hcp Fe (P6$_{3}$/mmc, no. 194), shear strain of +2.25% between the [1$\bar{1}$00] and [11$\bar{2}$0] directions by PET-OMat-S (machine-learned potential) -> E$_{strain}$ 2.254 meV/atom, σ$_{shear}$ 3.123 GPa
ZrFe6Si6 (P6/mmm) by TPSS (remark: doubtful) -> calculated band gap 0.00 eV
Au$_{4}$N$_{3}$Br$_{2}$Cl (C2, no. 5), -1.5% uniaxial deformation along [100] by r2SCAN -> atomic volume 19.7 Å³ per atom
S2 Se2 V1 W1, two-dimensional crystal, uniaxially strained in-plane by +4%, normal to a shortest lattice vector, remaining dimensions unchanged by PBEsol (remark: doubtful) -> work function 5.81 eV
Pd$_{5}$Ni$_{3}$ (Cmm2, no. 35) by PBE -> mean density of states in a window of roughly ±0.2 eV centred on E$_{F}$ 1.624 states/eV per atom, degree of spin polarisation around E$_{F}$ -76.51 %, largest on-site spin moment 0.902 μ_B
Na$_{3}$TaNb$_{2}$O$_{9}$ (Cm, no. 8) by SevenNet-0 (machine-learned potential) (remark: doubtful) -> atomic volume 13.0 Å³ per atom
AlN, +1.5% uniaxial deformation along [11$\bar{2}$0] by PBEsol -> lowest optical phonon frequency at Γ (imaginary shown as negative) 235.2 cm⁻¹, mean electronic dielectric constant ε$_{∞}$ 4.579 [observed: unstrained AlN (P63mc): electronic permittivity 4.6]
Ba2PbSnO6 (P4/mmm) by MACE-MPA-0 (machine-learned potential) (remark: without LO-TO splitting) -> top zone-centre optical mode 608 cm⁻¹
rock salt LaSb (Fm$\bar{3}$m, no. 225), (001) in-plane biaxial strain of +0.5% by PBE -> calculated band gap 0.00 eV [observed: unstrained LaSb (NaCl type, Fm-3m): band gap 0 eV (a metal, no gap)]
rhombohedral LaAlO3 (R-3c), +2% biaxial strain in the (11-20) plane by LDA -> hole effective mass (harmonic mean over directions) 1.344 m0, E$_{strain}$ 9.650 meV/atom, ⟨σ$_{∥}$⟩ (tension positive) 7.833 GPa
InGa3Se4 (P3m1), +1.5% uniaxial strain along [11-20], other dimensions held by PET-OMat-S+D3(BJ) (machine-learned potential) -> E$_{strain}$ 1.394 meV/atom, uniaxial stress σ (positive in tension) 1.173 GPa
Ba2Zr2Ti3O12 (R-3), +4.5% uniaxial strain along [11-20], other dimensions held by SevenNet-l3i5+D3(BJ) (machine-learned potential) -> E$_{strain}$ 18.35 meV/atom, uniaxial stress σ (positive in tension) 9.426 GPa
W2O3S3 (Cmm2), +1% uniaxial strain along [010] by PBE+D3(BJ) (remark: doubtful) -> length of lattice vector a 7.223 Å, lattice parameter c 5.338 Å, shortest bond length from W to its first coordination sphere 1.710 Å, mean strain normal to the load axis -1.241 %
NaCl-type AlAs, (001) in-plane biaxial strain of +3% by PET-OMAD-S (machine-learned potential) -> atomic volume 18.9 Å³ per atom [observed: unstrained AlAs (F-43m): volume 22.67 Å³/atom (diffraction)]
defect chalcopyrite HgGa$_{2}$S$_{4}$ by SCAN (remark: doubtful: it includes the strain energy of another functional's geometry) -> ΔE$_{f}$ -0.64 eV atom⁻¹
Sn$_{2}$Si$_{4}$CGe$_{5}$ (P1, no. 1) by r2SCAN -> atomic volume 21.3 Å³ per atom
Hf$_{2}$TiSiO$_{8}$ (I$\bar{4}$m2, no. 119), (001) in-plane biaxial strain of +2% by LDA -> hole effective mass (harmonic mean over directions) 2.971 m0, E$_{strain}$ 10.58 meV/atom, ⟨σ$_{∥}$⟩ (tension positive) 7.613 GPa
PbFe$_{2}$TiO$_{6}$ (R3, no. 146) by PBEsol -> magnetization M 0.00 μ_B/atom
SrTiO$_{3}$ (P4mm, no. 99) by rigid-ion Morse (force field) -> atomic volume 12.1 Å³ per atom [observed: SrTiO3 (Pm-3m): volume 11.91 Å³/atom (diffraction)]
WMoS4 (P-6m2), -2% biaxial strain in the (0001) plane by TPSS -> calculated direct band gap 1.794 eV [observed: unstrained Mo0.5W0.5S2 (alloy, P63/mmc): smallest direct gap 1.86 eV (300 K, A exciton transition energy, exciton binding not added)]
BaPbZr2O6 (Pmm2) by LAK -> calculated direct band gap 4.289 eV
wurtzite CdTe (P6$_{3}$mc, no. 186), initial space group Cmc21 by PBEsol+D3(BJ) -> elastic modulus C$_{33}$ 73.75 GPa, elastic modulus C$_{44}$ 9.96 GPa, total energy per atom referenced to the wurtzite (B4) structure 0.00 meV/atom, Poisson's ratio (Voigt–Reuss–Hill average) 0.385, polycrystalline longitudinal sound velocity 3.214 km s⁻¹, shear sound speed (polycrystalline) 1.391 km s⁻¹ [observed: CdTe (zincblende, F-43m): Poisson's ratio 0.41, longitudinal speed of sound 3.4 km/s (300 K), transverse speed of sound 1.7 km/s (300 K)]
spinel ZnCr2S4 (Fd-3m), -1% uniaxial strain along [001] by PBE -> density 3.926 g cm⁻³, mean nearest-neighbour distance 2.366 Å, shortest bond length from Cr to its first coordination sphere 2.400 Å, longest Cr–neighbour distance in the first coordination sphere 2.409 Å, mean strain normal to the load axis 0.336 % [observed: unstrained ZnCr2S4 (kalininite, spinel, Fd-3m): density 4.045 g/cm³ (natural mineral with minor Cu, V and Sb, calculated from X-ray cell)]
HgZnTe$_{2}$ (R3m, no. 160) by PBE (remark: without LO-TO splitting) -> top zone-centre optical mode 169 cm⁻¹